{"formula": "AlAs2Ga2Sb", "sg": "Imm2, #44", "xc": "LAK", "remark": "doubtful", "average electron effective mass [m₀]": 0.10}
{"formula": "ordered In0.6Al0.2Ga0.2As", "sg": "Cm, #8", "xc": "r2SCAN+D3(BJ)-ATM", "remark": "doubtful: it includes the strain energy of another functional's geometry", "ΔH_f [eV per atom]": -0.42}
{"formula": "CMoW(010) slab", "sg": "Pna21, #33", "case": "12.2 Å film", "xc": "optB88-vdW", "DOS near E_F (about ±0.2 eV) [states/eV per atom]": 0.582}
{"formula": "D022 VNi3", "sg": "I4/mmm", "case": "(100) surface, 7.0 Å film", "xc": "SevenNet-0 (machine-learned potential)", "surface energy per unit area [J m⁻²]": 2.32}
{"formula": "C3ScZr2", "sg": "I4/mmm, #139", "case": "neutral C vacancy (next to 4 Sc and 2 Zr), 30-atom cell, from the pure elements", "xc": "DFT (LDA)", "E_form [eV]": -0.73}
{"formula": "tetragonal WSi2", "sg": "I4/mmm", "case": "(001) surface, 15.7 Å film", "measured": "WSi2 (I4/mmm): work function = 4.7 eV (300 K)", "xc": "PW91", "electron work function [eV]": 4.58}
{"formula": "ordered CdS0.75Se0.25", "sg": "Amm2, #38", "xc": "DFT-PBE", "theoretical band-gap energy [eV]": 0.79}
{"formula": "HfN3Zr2", "sg": "I4/mmm, #139", "case": "neutral N vacancy (next to 1 Hf and 5 Zr), 30-atom cell", "xc": "DFT-PBEsol", "mean radial shift ⟨Δr⟩ of the defect's first neighbours (negative if inward) [Å]": 0.054, "maximum change in position of a host atom [Å]": 0.082}
{"formula": "BaNCSCl", "sg": "P21/m", "case": "(010) surface, 9.3 Å film", "xc": "DFT-r2SCAN", "electron affinity (EA) [eV]": 1.42}
{"formula": "rock-salt InP", "sg": "Fm-3m, #225", "measured": "InP (F-43m): volume = 25.03 Å³/atom (diffraction)", "xc": "MACE-MPA-0 (machine-learned potential)", "cell volume per atom [Å3/atom]": 21.1}
{"formula": "ordered Mg0.5Zn0.5SnO3", "sg": "R3, #146", "xc": "DFT-PBEsol", "cell volume per atom [Å3/atom]": 11.4}
{"formula": "CdPbSeTe(11-20) slab", "sg": "P3m1, #156", "case": "11.6 Å film", "xc": "LAK", "electron affinity (EA) [eV]": 3.46}
{"formula": "BiSbTe3", "sg": "C2/m", "case": "sheet, 2 layers", "xc": "PBE+D3", "cleavage energy E_cl [J m⁻²]": 0.43}
{"formula": "α-quartz GeO2(0001) slab", "case": "7.6 Å film", "xc": "DFT-r2SCAN", "electron affinity (EA) [eV]": 5.20}
{"formula": "In2SbAs", "sg": "P-4m2", "xc": "DFT-PBEsol", "cell volume per atom [Å3/atom]": 31.4}
{"formula": "Fe3CoNi2", "sg": "C2/m", "case": "(010) surface, 5.4 Å film", "xc": "DFT-PBE", "DOS near E_F (about ±0.2 eV) [states/eV per atom]": 1.125, "spin polarization P close to the Fermi level [%]": -67.36, "highest spin magnetic moment among all atomic sites [μB]": 2.944}
{"formula": "N4Si3", "case": "(0001) surface slab, about 7 Å thick, with Sb for the outermost N", "xc": "HSE06@PBE", "electron affinity (EA) [eV]": 3.44}
{"formula": "ordered In0.5Ga0.5As(11-20) slab", "sg": "P3m1, #156", "case": "4.2 Å film", "xc": "DFT-PBE", "E_vac − E_VBM [eV]": 5.40}
{"formula": "O6RuSr2Ti", "sg": "P4/mmm, #123", "case": "N-on-O substitution (next to 2 Ru), 16.7% N", "xc": "DFT-PBEsol", "DOS near E_F (about ±0.4 eV) [states/eV per atom]": 0.272, "spin polarization P close to the Fermi level [%]": -2.00, "net magnetic moment of the simulation cell (spin only) [μB]": 0.124, "highest spin magnetic moment among all atomic sites [μB]": 0.082}
{"formula": "Sr6GaN5", "sg": "P63/mcm", "case": "Ba substituting for Sr, 1 in 12", "xc": "DFT-PBEsol", "remark": "doubtful", "⟨d_NN⟩ (dopant site, 3-fold coordination) [Å]": 2.660}
{"formula": "ordered Cd0.4Hg0.2Zn0.4S", "sg": "Cm, #8", "xc": "DFT-PBEsol", "ΔH_f [eV per atom]": -0.60}
{"formula": "ordered In0.125Al0.875N", "sg": "P3m1, #156", "case": "Cd-on-Al substitution (site 1 of 7), 14.3% Cd", "xc": "DFT-PBEsol", "lattice parameter along the a axis [Å]": 3.175, "unit cell dimension c [Å]": 21.25, "⟨d_NN⟩ (dopant site, 4-fold coordination) [Å]": 2.182, "lattice volume change on a per-atom basis [%]": 4.956}
{"formula": "ordered MoSSe0.5Te0.5", "sg": "Pm, #6", "xc": "SevenNet-0+D3(BJ) (machine-learned potential)", "bulk modulus [GPa]": 56}
{"formula": "K2NaAlP2", "sg": "Ibam", "xc": "DFT-r2SCAN", "theoretical band-gap energy [eV]": 1.98}